First-principles data

Within DFT (PBEsol), IrPd2CoGe8 (No. 5) (at 3 GPa) is found to have a near-Fermi-level density of states (DOS, window half-width ≈ 0.4 eV) of 0.303 states/eV per atom. Within r2SCAN meta-GGA, Sn2PdSr (No. 62) (on the lattice of BaPdSn2) (remark: doubtful) is found to have a near-Fermi-level density of states (DOS, window half-width ≈ 0.4 eV) of 0.384 states/eV per atom. Ni9ScMg2 (No. 166) was studied in DFT (PBEsol), where its near-Fermi-level density of states (DOS, window half-width ≈ 0.4 eV) equals 1.047 states/eV per atom, its spin polarization ratio near the Fermi energy equals -11.20 % and its maximum atom-resolved spin moment equals 0.157 Bohr magnetons. Within DFT-LDA, Ru2Ca2O7 (No. 227) is found to have a near-Fermi-level density of states (DOS, window half-width ≈ 0.4 eV) of 0.679 states/eV per atom. Within OFR2, Ga5Co6Ge (No. 65) (no spin) is found to have a near-Fermi-level density of states (DOS, window half-width ≈ 0.4 eV) of 0.711 states/eV per atom. Within r2SCAN meta-GGA, InCdZn6Ca8 (No. 65) is found to have a near-Fermi-level density of states (DOS, window half-width ≈ 0.4 eV) of 0.604 states/eV per atom. Within DFT-LDA, UPd2Si2 (I4/mmm) is found to have a near-Fermi-level density of states (DOS, window half-width ≈ 0.4 eV) of 1.539 states/eV per atom and a maximum atom-resolved spin moment of 1.792 Bohr magnetons. When it is measured, the ordered moment is 2.3 μB (for U). Within revTPSS, NbRu3O8 (C2/m) is found to have a near-Fermi-level density of states (DOS, window half-width ≈ 0.4 eV) of 0.691 states/eV per atom. Sc2Sr3O7 (No. 139) (+1.5% biaxial strain in the (001) plane) was studied in DFT (PBEsol), where its near-Fermi-level density of states (DOS, window half-width ≈ 0.4 eV) equals 0.909 states/eV per atom, its E_strain equals 4.359 meV atom⁻¹ and its average in-plane normal stress (+ tensile, − compressive) equals 3.341 GPa. orthorhombic dimolybdenum carbide was studied in OFR2, where its near-Fermi-level density of states (DOS, window half-width ≈ 0.4 eV) equals 0.573 states/eV per atom. Au4SnGeSb2 (Imma) (Imma order with 46% unlike pairs) was studied in DFT (PBEsol), where its near-Fermi-level density of states (DOS, window half-width ≈ 0.4 eV) equals 0.410 states/eV per atom and its relative energy E_rel (reference: P2/m ordering) equals 1.314 meV atom⁻¹. Within DFT (PBEsol), Al2TaTi3N2 (No. 164) (-0.5% uniaxial strain along [11-20]) is found to have a near-Fermi-level density of states (DOS, window half-width ≈ 0.4 eV) of 0.389 states/eV per atom, an E_strain of 0.311 meV atom⁻¹ and a σ_uniaxial (tensile > 0) of -1.461 GPa. Ti3HfSe8 (No. 12) was studied in GFN1-xTB (tight binding) (remark: doubtful: it relaxed to a cell whose proportions differ from the given one's by over 8%), where its near-Fermi-level density of states (DOS, window half-width ≈ 0.4 eV) equals 1.620 states/eV per atom, its shear modulus (VRH average) equals 41.08 GPa, its Young's modulus (Voigt–Reuss–Hill average) equals 102.8 GPa, its VRH Poisson's ratio equals 0.251, its polycrystalline longitudinal sound velocity equals 4.375 km/s and its isotropic aggregate VS equals 2.521 km/s. In8IrLa2 (No. 123) was studied in DFT (PBEsol), where its near-Fermi-level density of states (DOS, window half-width ≈ 0.4 eV) equals 0.399 states/eV per atom. Within DFT-LDA, IrCr2SbO8 (Cmmm) is found to have a near-Fermi-level density of states (DOS, window half-width ≈ 0.4 eV) of 0.291 states/eV per atom, a spin polarization ratio near the Fermi energy of 66.40 % and a maximum atom-resolved spin moment of 2.247 Bohr magnetons. AlCuAu2Te4 (No. 5) was studied in r2SCAN meta-GGA, where its near-Fermi-level density of states (DOS, window half-width ≈ 0.4 eV) equals 0.530 states/eV per atom and its relative energy E_rel (reference: I-42m ordering) equals 5.381 meV atom⁻¹. Within HSE06+D3(BJ), Sn4S5Te3 (No. 156) (+2% uniaxial strain along [1-100]) is found to have a near-Fermi-level density of states (DOS, window half-width ≈ 0.4 eV) of 0.165 states/eV per atom. SnSc6GeO4 (No. 12) was studied in r2SCAN meta-GGA, where its near-Fermi-level density of states (DOS, window half-width ≈ 0.4 eV) equals 0.443 states/eV per atom. Within rSCAN, tantalum monoxide (No. 119) is found to have a near-Fermi-level density of states (DOS, window half-width ≈ 0.4 eV) of 0.611 states/eV per atom. Mn2Pd4InSn (R-3m) (no spin) was studied in vdW-DF-cx, where its near-Fermi-level density of states (DOS, window half-width ≈ 0.4 eV) equals 1.831 states/eV per atom. MoW2NbTe8 (No. 156) was studied in HSE06 hybrid DFT, where its near-Fermi-level density of states (DOS, window half-width ≈ 0.4 eV) equals 0.238 states/eV per atom. YZrTiNi9 (R3m) (-1% biaxial strain in the (0001) plane) was studied in HISS, where its near-Fermi-level density of states (DOS, window half-width ≈ 0.4 eV) equals 0.565 states/eV per atom. W2ZrNbC4 (No. 2) was studied in DFT (PBEsol), where its near-Fermi-level density of states (DOS, window half-width ≈ 0.4 eV) equals 0.369 states/eV per atom, its max. Γ phonon freq. (computed cell) equals 723.7 cm^-1 and its relative energy E_rel (reference: P2/m ordering) equals 23.36 meV atom⁻¹. Zr2TiHfO2 (No. 6) (Pm order with 46% unlike pairs) was studied in DFT (PBEsol), where its near-Fermi-level density of states (DOS, window half-width ≈ 0.4 eV) equals 0.405 states/eV per atom.